compound	symmetry	system	theory	remark	result	measured
VMo	-	thin film exposing the (001) face, parent-cubic {100} orientation, thickness of about 12 Å, with replacement of the outermost molybdenum by chromium	DFT (r2SCAN)	doubtful	DOS within ~0.2 eV of EF 1.009 states/eV per atom; spin polarization near the Fermi level -3.77 %; maximum site-projected spin moment 3.197 μB	-
cubic quadruple perovskite CaMn7O12	-	fluorine incorporated on the oxygen sublattice (F_O), with 8.33% fluorine	BEEF-vdW	not the ground state	DOS within ~0.4 eV of EF 0.285 states/eV per atom; spin polarization near the Fermi level 21.36 %; cell spin magnetic moment 27.99 μB; maximum site-projected spin moment 3.813 μB	-
orthorhombic LaYO3	Pnma	(100) face, d_slab = 12.1 Å	vdW-DF-cx	doubtful: it includes the strain energy of another functional's geometry	E_surf 1.28 J/m^2	-
orthorhombic CaLa5Au6	Immm	-	DFT (r2SCAN)	-	computed band gap 0.00 eV	-
KMnCl3	P4/mbm	(100) surface, 10.3 Å film	DFT (r2SCAN)	not the ground state	E_surf 0.23 J/m^2	-
CsK2CdF5	Immm	(010) surface, 9.6 Å film	PET-MAD-S 1.6 (machine-learned potential)	-	E_surf 0.53 J/m^2	-
rock-salt CrN	Fm-3m	-	DFT (r2SCAN)	not the ground state	DOS within ~0.4 eV of EF 0.480 states/eV per atom; spin polarization near the Fermi level 83.92 %; maximum site-projected spin moment 2.628 μB	ordered moment 2.4 μB (for Cr, in the orthorhombic phase below the Néel point, by neutron diffraction)
monoclinic Hf2Se3	C2/c	(010) face, d_slab = 11.1 Å	DFT (r2SCAN)	-	WF 4.04 eV	-
tetragonal Ge4SiC	I-4m2	neutral silicon-on-germanium antisite (Si_Ge) (next to 2 Ge and 2 Si), supercell of 30 atoms	AM05	-	DOS within ~0.4 eV of EF 0.101 states/eV per atom	-
cubic RbMgCl3	Pm-3m	neutral native magnesium interstitial (Mg_i), supercell of 40 atoms	DD-RSH-CAM	-	computed largest energy gap near the Fermi level 4.844 eV; computed energy of the lowest unoccupied state relative to the highest occupied state 2.671 eV	-
monoclinic Cu2ZrS3	C2/m	(100) face, d_slab = 9.1 Å	r²SCAN+D3(BJ)-ATM	-	ionization energy 5.06 eV	-
orthorhombic Cd3Hg2S4Te	Imm2	(010) face, d_slab = 8.5 Å	hybrid DFT (HSE06)	-	ionization energy 5.44 eV	-
triclinic Fe5Pt4Ni4	P-1	molybdenum incorporated on the iron sublattice (Mo_Fe) (next to 4 Fe, 3 Ni and 5 Pt), substituted fraction x = 1/10	DFT (PBEsol)	doubtful	energy of substitution -0.02 eV	-
Zn3AlGa4	R-3m	-	DFT (r2SCAN)	-	formation energy per atom 0.10 eV atom⁻¹	-
monoclinic AsP	P21/m	-	r²SCAN+D3(BJ)	-	mean interlayer d-spacing 4.506 Å	-
Co3Ni8	C2/m	(100) surface, 3.8 Å film	DFT (r2SCAN)	-	DOS within ~0.2 eV of EF 1.106 states/eV per atom; spin polarization near the Fermi level -77.31 %; maximum site-projected spin moment 2.125 μB	-
tetragonal BaAg3In	I4mm	-	r²SCAN+SOC	-	DOS within ~0.2 eV of EF 0.443 states/eV per atom	-
AuCuAgIn4	P1	-	DFT (LDA)	-	DOS within ~0.4 eV of EF 0.382 states/eV per atom	-
orthorhombic ZrSnTe4	Cmc21	-	PET-MAD-S 1.6+D3(BJ) (machine-learned potential)	without LO-TO splitting	highest optical phonon frequency at Γ 214 cm^-1	-
M-type GdTaO4	-	(010) face, d_slab = 5.5 Å	DFT (PBEsol)	-	ionization energy 7.00 eV	-
cubic Sr6Mg2N	Fm-3m	neutral strontium-on-magnesium antisite (Sr_Mg), supercell of 36 atoms	HSEsol	-	DOS within ~0.4 eV of EF 0.775 states/eV per atom	-
VRhAs	Pnma	-	PBEsol+DMFT	-	largest lasting magnetic moment of any d shell in the paramagnetic regime 1.083 μB; instantaneous d-shell moment (maximum over sites) 2.163 μB; quasiparticle mass enhancement factor m*/mb 2.408	-
B20 NiSi	P213	(001) face, d_slab = 6.7 Å	DFT (LDA)	-	WF 4.78 eV	NiSi (Pnma): work function 4.82 eV
tetragonal HfCuSn	I4/mmm	bismuth incorporated on the tin sublattice (Bi_Sn), substituted fraction x = 1/10	DFT (LDA)	-	DOS within ~0.4 eV of EF 0.354 states/eV per atom	-
HfTaN2	P-3m1	(10-10) surface, 7.7 Å film	hybrid DFT (HSE06)	-	WF 4.13 eV	-
tetragonal Fe3Pt2Pd3	P-4m2	zinc incorporated on the platinum sublattice (Zn_Pt) (next to 4 Fe and 8 Pd), with 12.5% zinc	DFT (PBEsol)	-	DOS within ~0.4 eV of EF 0.905 states/eV per atom; spin polarization near the Fermi level -47.55 %; cell spin magnetic moment 41.49 μB; maximum site-projected spin moment 2.985 μB	-
tetragonal SrZn3Ga	I4mm	neutral oxygen interstitial defect (O_i), supercell of 25 atoms	mBEEF	-	DOS within ~0.4 eV of EF 0.334 states/eV per atom	-
tetragonal Nb3ZnIn2	P4/mmm	-	PET-OMat-S (machine-learned potential)	-	atomic volume 18.6 Å³ per atom	-
PbTe2	Pa-3	(001) surface, 3.8 Å film	DFT (PBEsol)	-	WF 4.10 eV	-
monoclinic In2Al2NP3	Cm	-	MACE-MPA-0 (machine-learned potential)	-	atomic volume 20.7 Å³ per atom	-
trigonal PtAgF6	P-31c	oxygen incorporated on the fluorine sublattice (O_F), with 2.78% oxygen	r²SCAN+SOC	-	DOS within ~0.4 eV of EF 0.575 states/eV per atom	-
Sc4BiS3	Pmmm	-	vdW-DF-cx	-	computed band gap 0.00 eV	-